First-principles data

Cd2HgMgS4 [R3m] / GGA-PBEsol / density 4.934 g/cm³ / mean distance to the nearest neighbour 2.496 Å / lattice constant a 4.105 Å / lattice constant c 39.99 Å / mean distance from the Mg site to its 4 nearest neighbours 2.468 Å
monoclinic PdPtRb₄Se₄ [C2/m] / r²SCAN / density 5.389 g/cm³ / mean distance to the nearest neighbour 2.897 Å / lattice constant a 10.85 Å / lattice constant b 7.656 Å / lattice constant c 7.599 Å / β of the conventional cell 110.5 °
trigonal PbSSe₃Zn₃ [P3m1] / HSE / density 5.468 g/cm³ / mean distance to the nearest neighbour 2.490 Å / lattice constant a 4.027 Å / lattice constant c 14.54 Å / mean distance from the Pb site to its 4 nearest neighbours 2.938 Å
trigonal F₆Li₂Sn [P-31m] / r²SCAN / density 4.281 g/cm³ / mean distance to the nearest neighbour 1.985 Å / lattice constant a 4.924 Å / lattice constant c 4.554 Å / mean distance from the Li site to its 6 nearest neighbours 2.002 Å [observed: a = 4.95, c = 4.56 Å (α, Li2ZrF6 type, low-temperature phase)]
cubic CdSe [F-43m], +2.4% (110) biaxial strain / r²SCAN / density 5.365 g/cm³ / mean distance to the nearest neighbour 2.674 Å / shortest distance from Se to its first shell of neighbours 2.674 Å / longest distance from Se to its first shell of neighbours 2.689 Å / strain normal to the (110) plane -2.296 % [observed: unstrained CdSe (zincblende, F-43m): density = 5.74 g/cm³ (300 K)]
monoclinic F₆HgPdTl₂ [C2/m] / r²SCAN / density 7.864 g/cm³ / mean distance to the nearest neighbour 2.159 Å / lattice constant a 12.02 Å / β of the conventional cell 103.1 ° / mean distance from the F site to its first shell of neighbours 2.005 Å
trigonal Se₂Te₂VW [P3m1] / r2SCAN+rVV10 / density 7.747 g/cm³ / mean distance to the nearest neighbour 2.581 Å / lattice constant a 3.443 Å / lattice constant c 13.53 Å / mean distance from the V site to its 6 nearest neighbours 2.592 Å
zinc-blende CdTe, uniaxial strain ∥ [110]: +1.5% / r²SCAN / density 5.627 g/cm³ / mean distance to the nearest neighbour 2.841 Å / shortest distance from Cd to its first shell of neighbours 2.841 Å / longest distance from Cd to its first shell of neighbours 2.848 Å / mean transverse strain -0.511 % [observed: unstrained CdTe (cubic, F-43m): density = 5.85 g/cm³]
chalcopyrite BCuSe₂ / r²SCAN / density 5.707 g/cm³ / mean distance to the nearest neighbour 2.162 Å / lattice constant a 5.287 Å / lattice constant c 9.673 Å / mean distance from the B site to its 4 nearest neighbours 2.090 Å
monoclinic Se₄TeW [P2/m] / r2SCAN+rVV10 / density 6.890 g/cm³ / mean distance to the nearest neighbour 2.572 Å / mean distance from Te to its 6 nearest neighbours 2.798 Å / mean distance from W to its 6 nearest neighbours 2.541 Å
monoclinic Ga₂In₂S₃Se [Pm] / r²SCAN / density 3.849 g/cm³ / mean distance to the nearest neighbour 2.416 Å / lattice constant a 6.925 Å / lattice constant b 3.735 Å / lattice constant c 9.623 Å / β of the conventional cell 109.4 °
tetragonal Cs₄Li₄PoTe₃ [I4mm] / r²SCAN / density 4.396 g/cm³ / mean distance to the nearest neighbour 3.218 Å / lattice constant a 7.209 Å / lattice constant c 16.74 Å / mean distance from the Li site to its 4 nearest neighbours 2.937 Å
cubic NbZr [Fd-3m] / GGA-PBEsol / density 7.875 g/cm³ / mean distance to the nearest neighbour 2.932 Å / lattice constant a 6.772 Å / mean distance from the Zr site to its 8 nearest neighbours 2.932 Å
NaBiZr2O6 [Imm2] / r²SCAN / density 6.303 g/cm³ / mean distance to the nearest neighbour 2.128 Å / lattice constant a 5.810 Å / lattice constant b 7.992 Å / lattice constant c 5.792 Å / mean distance from the Zr site to its 6 nearest neighbours 2.104 Å
WSO2 [Cmmm] / r²SCAN / density 5.637 g/cm³ / mean distance to the nearest neighbour 2.011 Å / lattice constant a 8.496 Å / lattice constant b 12.36 Å / lattice constant c 4.174 Å / mean distance from O to its 2 nearest neighbours 1.960 Å
tetragonal AlPd₂Y₃ [P4/mmm] / r²SCAN / density 6.309 g/cm³ / mean distance to the nearest neighbour 3.037 Å / lattice constant a 3.513 Å / lattice constant c 10.80 Å / mean distance from the Al site to its 14 nearest neighbours 3.319 Å
CaAsO2Cl [P21/m] / r²SCAN / density 3.384 g/cm³ / mean distance to the nearest neighbour 2.095 Å / lattice constant a 6.488 Å / lattice constant b 4.017 Å / lattice constant c 7.104 Å / β of the conventional cell 104.7 °
orthorhombic Mg₃MoP₄ [Pmn2₁] / HSE / density 2.576 g/cm³ / mean distance to the nearest neighbour 2.372 Å / lattice constant a 8.136 Å / lattice constant b 7.070 Å / lattice constant c 6.560 Å / mean distance from the P site to its 4 nearest neighbours 2.490 Å
VRuIr6 [P4/mmm] / r²SCAN / density 19.45 g/cm³ / mean distance to the nearest neighbour 2.695 Å / lattice constant a 5.401 Å / lattice constant c 3.821 Å / mean distance from the V site to its 12 nearest neighbours 2.697 Å
cubic AlSb [F-43m], -3.6% (001) biaxial strain / r²SCAN / density 4.352 g/cm³ / mean distance to the nearest neighbour 2.644 Å / shortest distance from Sb to its first shell of neighbours 2.644 Å / longest distance from Sb to its first shell of neighbours 2.644 Å / strain normal to the (001) plane 3.325 % [observed: unstrained AlSb (F-43m): density = 4.26 g/cm³ (300 K)]
orthorhombic Co₃Ge₂Sn₂ [Immm] / r²SCAN / density 8.641 g/cm³ / mean distance to the nearest neighbour 2.474 Å / lattice constant a 3.956 Å / lattice constant b 4.582 Å / lattice constant c 11.86 Å / mean distance from the Sn site to its 12 nearest neighbours 2.832 Å
rhombohedral TaW₄ [R-3m] / r²SCAN / density 18.73 g/cm³ / mean distance to the nearest neighbour 2.746 Å / lattice constant a 4.512 Å / lattice constant c 13.82 Å / mean distance from the W site to its 8 nearest neighbours 2.761 Å
tetragonal Nb₅Ta₂Ti [I4/mmm] / r²SCAN / density 10.15 g/cm³ / mean distance to the nearest neighbour 2.853 Å / lattice constant a 6.588 Å / lattice constant c 6.591 Å / mean distance from the Nb site to its 8 nearest neighbours 2.853 Å
Mo2GeSi3 [P4/mmm] / r²SCAN / density 7.007 g/cm³ / mean distance to the nearest neighbour 2.596 Å / lattice constant a 4.572 Å / lattice constant c 7.910 Å / mean distance from the Mo site to its 10 nearest neighbours 2.634 Å
rhombohedral Ga₂PSb [R3m] / r²SCAN / density 4.968 g/cm³ / mean distance to the nearest neighbour 2.453 Å / lattice constant a 4.101 Å / lattice constant c 40.22 Å / mean distance from the Ga site to its 4 nearest neighbours 2.515 Å
AsBi3P2 [Cm] / r2SCAN+D3(BJ) / density 7.514 g/cm³ / mean distance to the nearest neighbour 2.682 Å / lattice constant a 11.70 Å / lattice constant b 4.004 Å / lattice constant c 8.224 Å / β of the conventional cell 118.8 °
hexagonal Be₃N₂ / r²SCAN / density 2.698 g/cm³ / mean distance to the nearest neighbour 1.685 Å / lattice constant a 2.836 Å / lattice constant c 9.728 Å / mean distance from the Be site to its first shell of neighbours 1.735 Å [observed: density = 2.71 g/cm³ (β, hexagonal, theoretical (X-ray) density), a = 2.841, c = 9.693 Å (hexagonal high-temperature form)]
Heusler HfRu₂Sn [Fm-3m] / r²SCAN / density 12.63 g/cm³ / mean distance to the nearest neighbour 2.773 Å / lattice constant a 6.403 Å / mean distance from the Hf site to its 8 nearest neighbours 2.773 Å
rhombohedral HfS₃Zn [R-3c] / r²SCAN / density 5.410 g/cm³ / mean distance to the nearest neighbour 2.320 Å / lattice constant a 6.405 Å / lattice constant c 17.63 Å / mean distance from S to its 4 nearest neighbours 2.734 Å
AlHfZn4 [P6/mmm] / r²SCAN / density 8.293 g/cm³ / mean distance to the nearest neighbour 2.621 Å / lattice constant a 4.313 Å / lattice constant c 5.806 Å / mean distance from the Al site to its 14 nearest neighbours 2.899 Å
A15 HgTi₃ [Pm-3n] / GGA-PBEsol / density 8.514 g/cm³ / mean distance to the nearest neighbour 2.636 Å / lattice constant a 5.121 Å / mean distance from the Ti site to its 14 nearest neighbours 2.975 Å [observed: a = 5.187 Å (diffraction)]
tetragonal Ru₃Si₂W [P4/mmm] / r²SCAN / density 11.49 g/cm³ / mean distance to the nearest neighbour 2.519 Å / lattice constant a 2.864 Å / lattice constant c 9.570 Å / mean distance from the W site to its 14 nearest neighbours 2.867 Å